Simulation summary

Calculations on zinc blende AlN with DFT-PBEsol yield an average volume per atom of 10.5 Å^3/atom. Experimentally, AlN (P63mc) has a volume of 10.43 Å³/atom (diffraction).
Calculations on Rb2ZnGeSe4 (I-42m) (biaxial ε_∥ = -2%, (100) plane) with DFT-PBEsol yield a strain energy of 4.429 meV atom⁻¹ and an average in-plane stress (tensile positive) of -1.336 GPa.
Calculations on CuIn4 (Pm-3m) with PET-OMat-S (machine-learned potential) yield a G_VRH of 6.39 GPa, a VRH-averaged elastic modulus E of 18.11 GPa, a stiffness matrix element C11 of 60.94 GPa, a stiffness matrix element C12 of 23.85 GPa, a stiffness matrix element C44 of 2.52 GPa and a Poisson's ratio (Hill) of 0.417.
With DFT-PBEsol, we obtain for LiRbTe (F-43m) a formation enthalpy of -0.78 eV per atom.
Calculations on MgCdZnTeSe2 (Pm) with DFT-PBEsol yield a compression modulus of 49 GPa.
Calculations on Mg2Sn2PAs3 (C2) with DFT-HSE06 yield an average electron effective mass of 0.11 mₑ.
Calculations on Mg2AuZn3 (R-3m) with r2SCAN-L yield a calculated band gap of 0.00 eV.
Calculations on Cs2HSeI (P21/m) with DFT-r2SCAN (remark: doubtful) yield a m_h* (harmonic average over directions) of 1.944 mₑ.